Simulation summary

rubidium actinium neptunium sulfide (Rb3Ac3NpS8) (R-3m) was studied in r2SCAN+rVV10, where its net magnetization equals 0.2 μ_B/atom. potassium actinium neptunium oxide (K4AcNp3O12) (Im-3m) was studied in r2SCAN, where its net magnetization equals 0.0 μ_B/atom. Within r2SCAN, bismuth cadmium rhodium oxide (Bi2CdRhO6) (R3) is found to have a net magnetization of 0.1 μ_B/atom. the Ni-Pd-Zn compound NiPd3Zn (C2/c) was studied in r2SCAN, where its net magnetization equals 0.2 μ_B/atom. Within r2SCAN, the V-Ni compound V3Ni5 (Cmmm) is found to have a net magnetization of 0.0 μ_B/atom. V2Pd8As (Immm) was studied in r2SCAN, where its net magnetization equals 0.0 μ_B/atom. Within r2SCAN, AgCu4(PO4)3 (C2/c) is found to have a net magnetization of 0.0 μ_B/atom. Within r2SCAN, the Ni-In-Sn compound Ni12InSn3 (P4/mmm) is found to have a net magnetization of 0.1 μ_B/atom. Within r2SCAN, iron platinum germanide (Fe2Pt5Ge) (Pbam) is found to have a net magnetization of 0.0 μ_B/atom. lithium ytterbium copper phosphide (LiYbCu2P2) (P-3m1) was studied in r2SCAN, where its net magnetization equals 0.0 μ_B/atom. Within r2SCAN, copper chromium titanium selenide (CuCr4TiSe8) (F-43m) is found to have a net magnetization of 0.9 μ_B/atom. Within r2SCAN, CuTiF6 (C2/c) is found to have a net magnetization of 0.0 μ_B/atom. Br10ORe2Tl3 (I4/mmm) was studied in r2SCAN+rVV10, where its net magnetization equals 0.0 μ_B/atom. Within r2SCAN, the Hf-Cr-Ir compound HfCrIr2 (P4/mmm) is found to have a net magnetization of 0.0 μ_B/atom. the Hf-Co-Cu-Al compound HfCoCuAl (P-3m1) was studied in r2SCAN, where its net magnetization equals 0.0 μ_B/atom. Experimentally, UFe6Ga6 (Immm) has a net moment of 0.946 μB/atom (at 5 K, by magnetisation, on a single crystal). Within r2SCAN, the U-Fe-Ga compound UFe6Ga6 (Immm) is found to have a net magnetization of 0.9 μ_B/atom. FeGeNi2O6 (P1) was studied in r2SCAN+U, where its net magnetization equals 0.0 μ_B/atom. Within r2SCAN, CrLuO6Po (P-31c) is found to have a net magnetization of 0.0 μ_B/atom. Within r2SCAN+U+rVV10, C4H14N2O10Te2V2 (P2_1/c) is found to have a net magnetization of 0.0 μ_B/atom. Within r2SCAN+U, CrCu2Mn3O24P6 (P1) is found to have a net magnetization of 0.0 μ_B/atom. Within r2SCAN+rVV10, Na3MnNp2Te6 (C2/m) is found to have a net magnetization of 1.0 μ_B/atom. Within r2SCAN+U, CoF6RbSb (P3) is found to have a net magnetization of 0.3 μ_B/atom. Within r2SCAN+rVV10, thallium cerium manganese sulfide (Tl3Ce2MnS6) (C2/m) is found to have a net magnetization of 0.0 μ_B/atom. Within r2SCAN, LaTiCo (P4/nmm) is found to have a net magnetization of 0.0 μ_B/atom.